Calculated properties

crystal; symmetry; functional; result; observed
CuAgAl₂O₄; I4̄; r2SCAN meta-GGA; "ρ_calc 5.089 g/cm^3; mean nearest-neighbour (NN) spacing 1.886 Å; lattice constant a 4.775 Å; c 8.280 Å; average distance from Ag to its 4 nearest neighbors 2.322 Å; average distance from Cu to its 4 nearest neighbors 2.188 Å"; -
Hg₄SSe₃; Cm; r2SCAN meta-GGA; "ρ_calc 7.756 g/cm^3; mean nearest-neighbour (NN) spacing 2.625 Å; lattice constant a 16.01 Å; lattice constant b 4.328 Å; c 7.489 Å; angle β between the conventional lattice vectors a and c 117.9 degrees"; -
Ti3Ta2NbW3Al3; Imm2; r2SCAN meta-GGA; "ρ_calc 10.40 g/cm^3; mean nearest-neighbour (NN) spacing 2.766 Å; lattice constant a 4.523 Å; lattice constant b 13.57 Å; c 6.403 Å; average distance from Nb to its 8 nearest neighbors 2.771 Å"; -
Na₂SnTeO₆; R3̄; HSE06 hybrid DFT; "ρ_calc 5.606 g/cm^3; mean nearest-neighbour (NN) spacing 2.001 Å; lattice constant a 5.458 Å; c 13.38 Å; Sn-site bond length averaged over the 6 nearest neighbours 2.048 Å"; -
Fe₂RuGa₃; P4/mmm; DFT (PBEsol); "ρ_calc 9.525 g/cm^3; mean nearest-neighbour (NN) spacing 2.501 Å; lattice constant a 2.920 Å; c 8.628 Å; d_avg (Ga site to first-shell neighbours) 2.651 Å"; -
La₂AuSb; P4/mmm; DFT (PBEsol); "ρ_calc 8.991 g/cm^3; mean nearest-neighbour (NN) spacing 3.299 Å; lattice constant a 5.254 Å; c 3.991 Å; La-site bond length averaged over the 8 nearest neighbours 3.299 Å"; -
Cu₂InScSe₃S; P1; HSE06 hybrid DFT; "ρ_calc 4.833 g/cm^3; mean nearest-neighbour (NN) spacing 2.414 Å; lattice constant a 5.695 Å; lattice constant b 5.767 Å; c 7.069 Å; Sc-site bond length averaged over the 4 nearest neighbours 2.550 Å"; -
Hf₃TiIr₄; Imm2; r2SCAN meta-GGA; "ρ_calc 16.75 g/cm^3; mean nearest-neighbour (NN) spacing 2.713 Å; lattice constant a 6.052 Å; lattice constant b 7.026 Å; c 6.304 Å; average distance from Ti to its 14 nearest neighbors 2.990 Å"; -
gallium(III) phosphate (GaPO₄); I4̄; DFT (PBEsol); "ρ_calc 3.025 g/cm^3; mean nearest-neighbour (NN) spacing 1.589 Å; lattice constant a 4.934 Å; c 7.428 Å; P-site bond length averaged over the 4 nearest neighbours 1.542 Å"; GaPO4 (trigonal (quartz form), P3121): density 3.54 g/cm³ (X-ray density)
Al₅PAsSb₃; R3m; r2SCAN meta-GGA; "ρ_calc 3.838 g/cm^3; mean nearest-neighbour (NN) spacing 2.519 Å; lattice constant a 4.197 Å; c 51.56 Å; Al-site bond length averaged over the 4 nearest neighbours 2.575 Å"; -
CdSiPSb; I212121; r2SCAN meta-GGA; "ρ_calc 4.776 g/cm^3; mean nearest-neighbour (NN) spacing 2.445 Å; lattice constant a 5.904 Å; lattice constant b 6.126 Å; c 11.28 Å; Sb-site bond length averaged over the 4 nearest neighbours 2.662 Å"; -
CuAu-ordered copper indium disulfide; P4̄m2; r2SCAN meta-GGA; "ρ_calc 4.746 g/cm^3; mean nearest-neighbour (NN) spacing 2.357 Å; lattice constant a 3.932 Å; c 5.488 Å; d_min(Cu–any atom) 2.314 Å"; "a = 3.932, c = 5.498 Å (single crystal, single-crystal X-ray diffraction); CuInS2 (chalcopyrite, I-42d): density 4.74 g/cm³ (298 K)"
Cd3SeTe2; P63mc; r2SCAN meta-GGA; "ρ_calc 5.618 g/cm^3; mean nearest-neighbour (NN) spacing 2.747 Å; lattice constant a 4.537 Å; c 22.26 Å; Cd-site bond length averaged over the 4 nearest neighbours 2.782 Å"; -
NaCdCl₃; Pm3̄m; r2SCAN meta-GGA; "ρ_calc 2.897 g/cm^3; mean nearest-neighbour (NN) spacing 2.802 Å; lattice constant a 5.175 Å; Na-site bond length averaged over the 12 nearest neighbours 3.659 Å"; -
ZrGe₂S₅Te; Cm; r2SCAN+rVV10; "ρ_calc 4.121 g/cm^3; mean nearest-neighbour (NN) spacing 2.358 Å; lattice constant a 6.603 Å; lattice constant b 10.62 Å; c 6.040 Å; angle β between the conventional lattice vectors a and c 93.65 degrees"; -
BiGaS₃; P2₁/m; r2SCAN meta-GGA; "ρ_calc 4.672 g/cm^3; mean nearest-neighbour (NN) spacing 2.382 Å; lattice constant a 5.612 Å; lattice constant b 3.898 Å; c 12.36 Å; angle β between the conventional lattice vectors a and c 99.86 degrees"; -
TiSnS₂Te₂; P3m1; r2SCAN+D3(BJ); "ρ_calc 5.223 g/cm^3; mean nearest-neighbour (NN) spacing 2.625 Å; lattice constant a 3.737 Å; c 12.78 Å; Ti-site bond length averaged over the 3 nearest neighbours 2.429 Å"; -
CdMg5S4Te2; P3m1; r2SCAN meta-GGA; "ρ_calc 3.223 g/cm^3; mean nearest-neighbour (NN) spacing 2.533 Å; lattice constant a 4.228 Å; c 20.55 Å; Mg-site bond length averaged over the 4 nearest neighbours 2.595 Å"; -
PdAg; Fd3̄m; r2SCAN meta-GGA; "ρ_calc 11.16 g/cm^3; mean nearest-neighbour (NN) spacing 2.825 Å; lattice constant a 7.990 Å; d_min(Pd–any atom) 2.825 Å"; -
Ag₂LuGaSe₄; I4̄; HSE06 hybrid DFT; "ρ_calc 5.859 g/cm^3; mean nearest-neighbour (NN) spacing 2.520 Å; lattice constant a 6.068 Å; c 11.95 Å; Lu-site bond length averaged over the 4 nearest neighbours 2.687 Å"; -
Ag₂Co₅; I4/mmm; DFT (PBEsol); "ρ_calc 9.865 g/cm^3; mean nearest-neighbour (NN) spacing 2.464 Å; lattice constant a 2.634 Å; c 24.77 Å; d_avg (Co site to first-shell neighbours) 2.562 Å"; -
Co5Al2; R-3m; DFT (PBEsol); "ρ_calc 7.445 g/cm^3; mean nearest-neighbour (NN) spacing 2.413 Å; lattice constant a 3.945 Å; c 17.31 Å; d_avg (Co site to first-shell neighbours) 2.550 Å"; -
BaZn; P4/mmm; r2SCAN meta-GGA; "ρ_calc 4.950 g/cm^3; mean nearest-neighbour (NN) spacing 3.535 Å; lattice constant a 4.082 Å; c 4.081 Å; d_min(Zn–any atom) 3.535 Å"; -
Zr2TiRh3; P4/mmm; r2SCAN meta-GGA; "ρ_calc 9.002 g/cm^3; mean nearest-neighbour (NN) spacing 2.740 Å; lattice constant a 3.074 Å; c 10.53 Å; Zr-site bond length averaged over the 14 nearest neighbours 3.027 Å"; -
InWN₃; P2₁/m; DFT (PBEsol); "ρ_calc 7.422 g/cm^3; mean nearest-neighbour (NN) spacing 1.931 Å; lattice constant a 5.761 Å; lattice constant b 3.426 Å; c 7.857 Å; angle β between the conventional lattice vectors a and c 100.6 degrees"; -
TiAuGa; F4̄3m; r2SCAN meta-GGA; "ρ_calc 9.432 g/cm^3; mean nearest-neighbour (NN) spacing 2.620 Å; lattice constant a 6.051 Å; Ti-site bond length averaged over the 4 nearest neighbours 2.620 Å"; -
Au₅InSb; P4/mmm; r2SCAN meta-GGA; "ρ_calc 14.27 g/cm^3; mean nearest-neighbour (NN) spacing 2.898 Å; lattice constant a 4.150 Å; c 8.252 Å; d_avg (Au site to first-shell neighbours) 2.943 Å"; -
BaCaPd₂O₆; Amm2; HSE06 hybrid DFT; "ρ_calc 6.590 g/cm^3; mean nearest-neighbour (NN) spacing 2.098 Å; lattice constant a 7.585 Å; lattice constant b 3.144 Å; c 10.28 Å; Ba-site bond length averaged over the 8 nearest neighbours 2.639 Å"; -
TaMo2N3; R32; r2SCAN meta-GGA; "ρ_calc 11.12 g/cm^3; mean nearest-neighbour (NN) spacing 2.188 Å; lattice constant a 5.015 Å; c 8.531 Å; average distance from Mo to its 6 nearest neighbors 2.199 Å; average distance from Ta to its 6 nearest neighbors 2.186 Å"; -
CaLa₂Cu; R3̄m; r2SCAN meta-GGA; "ρ_calc 4.569 g/cm^3; mean nearest-neighbour (NN) spacing 3.190 Å; lattice constant a 3.891 Å; c 31.72 Å; Cu-site bond length averaged over the 6 nearest neighbours 2.956 Å"; -
Ta₂MoPd; Fm3̄m; r2SCAN meta-GGA; "ρ_calc 14.13 g/cm^3; mean nearest-neighbour (NN) spacing 2.782 Å; lattice constant a 6.425 Å; Ta-site bond length averaged over the 8 nearest neighbours 2.782 Å"; -
Y₄S₄TeSe; C2/m; HSE06 hybrid DFT; "ρ_calc 3.966 g/cm^3; mean nearest-neighbour (NN) spacing 2.754 Å; lattice constant a 6.751 Å; lattice constant b 13.12 Å; c 6.752 Å; angle β between the conventional lattice vectors a and c 104.8 degrees"; -